When CaRuC (P4/nmm) (at 1.5 GPa) is calculated with HSE06, the cell volume per atom is 19 Å³/atom.

When rock-salt ScN (Fm-3m) (ε_biax = -0.75% in the (110) plane) is calculated with HSE12, the cell volume per atom is 11 Å³/atom. In experiments on unstrained ScN (Fm-3m), the volume is 10.94 Å³/atom (diffraction).

When AlBiO3 (C2/m) (ε_biax = -1% in the (001) plane) is calculated with PET-OMat-S+D3(BJ) (machine-learned potential), the cell volume per atom is 12 Å³/atom.

We ran EAM (force field) on Co2Pt4AuPd (P4mm) and found that its cell volume per atom is 14 Å³/atom.

We ran SevenNet-l3i5 (machine-learned potential) on BaRuPtO6 (P-31c) and found that its cell volume per atom is 16 Å³/atom.

We ran PBEsol on Pu3Pb (P4mm) and found that its cell volume per atom is 24 Å³/atom. Experimentally, Pu3Pb (Pm-3m) has a volume of 26.57 Å³/atom (diffraction).

We ran PET-MAD-S 1.6 (machine-learned potential) on ordered Mg0.25Cd0.25Hg0.5Se (P-1) (ε_biax = -2.4% in the (010) plane) and found that its cell volume per atom is 26 Å³/atom.

We ran PBEsol on Sr2LuNbO6 (C2/m) and found that its cell volume per atom is 14 Å³/atom.